Calculated properties

BaAg4Al6 in P-6m2 by DFT-r2SCAN -> shear modulus G 37 GPa, E 96 GPa
Pb2Pt in I4/mcm by the Boltzmann equation for a metal (on r2SCAN's electron-phonon coupling, with PBEsol's spin-orbit correction) -> electron MFP at room temperature (r²SCAN, incl. SOC correction if any) 2.5 nm, r2SCAN electron-phonon resistivity at room temperature, SOC-corrected where applicable 72.14 uOhm cm, line resistivity at 8 nm linewidth and 300 K (square cross-section, r2SCAN with any spin-orbit coupling correction) 77.5 uOhm cm, electron mean free time in the Drude model at room temperature 3.33 fs, resistivity anisotropy ρ_max/ρ_min (r2SCAN, with any spin-orbit correction) 1.56, phonon-limited resistivity at room temperature along the most conductive direction (r2SCAN, with any spin-orbit correction) 63.46 uOhm cm
Ti2HfN3 in Immm by DFT-r2SCAN -> electrical resistivity of a square nanowire 8 nm wide at room temperature (r2SCAN) 27.8 uOhm cm
Sn5Pr3 in Cmcm by DFT-r2SCAN -> heat of formation -0.73 eV atom⁻¹
RbUO3 in Pm-3m by r2SCAN+U -> atomic volume 16.3 Å³/atom [measured: volume = 16.15 Å³/atom (diffraction)]
HgMgTe2 in I-42d by r2SCANh (remark: without LO-TO splitting) -> maximum zone-center phonon frequency (no LO-TO splitting) 255 cm-1
GaCaN in P4/nmm by DFT-r2SCAN -> majority-minus-minority spin polarisation of the current 0.00 %, minimum directional plasma frequency 1.94 eV, maximum directional plasma frequency ωp,max 4.99 eV, resistivity × mean free path (ρλ) 25.2 10⁻¹⁶ Ω m², ρ × λ (best axis) 18.4 10⁻¹⁶ Ω m², resistivity scaling figure of merit ρ0 × λ (worst axis) 96.7 10⁻¹⁶ Ω m²
La3O3Se in R-3 by DFT-r2SCAN -> magnetic moment per atom 0.00 μB per atom